Calculated properties

formula	symmetry	system	observed	functional	remark	result
In3AlSb3As	No. 8	-	-	TASK	-	hole mass (harmonic mean over directions) 0.124 m_e
SrSiNb2O8	No. 12	-	-	DFT-r2SCAN	doubtful	mean electron mass 1.99 electron masses
TiVInC	No. 186	-	-	DFT-PBEsol	-	bulk modulus 141 GPa
ZrTiGe	No. 139	-	-	HISS	-	density of states within about 0.4 eV of the Fermi level 0.671 states/eV per atom
ZrWSe2Te2	No. 156	-	-	r2SCAN+rVV10+SOC	-	density of states within about 0.2 eV of the Fermi level 0.308 states/eV per atom
MoPd4	No. 166	under biaxial strain of +1.5% in the (0001) plane	-	DFT-PBEsol	without LO-TO splitting	top optical phonon 246 cm⁻¹
HgZn3Se2Te2	No. 160	uniaxial strain ∥ [1-100]: +2%	-	DFT-PBEsol	-	volume 26.8 Å³ per atom
Cs2KRbPt2C4	No. 8	-	-	PET-OMat-S (machine-learned potential)	-	volume 28.2 Å³ per atom
rhombohedral LaGaO3	R-3c	+2.4% uniaxial strain along [1-100]	unstrained LaGaO3 (orthorhombic perovskite, Pnma): band gap 4.4 eV	B1WC	-	calculated band gap 5.04 eV
CaAuAs	No. 186	-	-	PET-OMAD-S (machine-learned potential)	-	lowest optical phonon at the zone centre (negative if imaginary) 13.08 cm⁻¹
Ga3AlN4	No. 215	under biaxial strain of +0.8% in the (001) plane	Ga3AlN4 (alloy, P63mc): band gap 3.95 eV (film, 106 nm, 300 K, spectroscopic ellipsometry)	DFT-HSE06	-	calculated band gap 3.53 eV
La3Au3Bi2SbH3	R3	-	-	DFT-HSE06	-	volume 21.6 Å³ per atom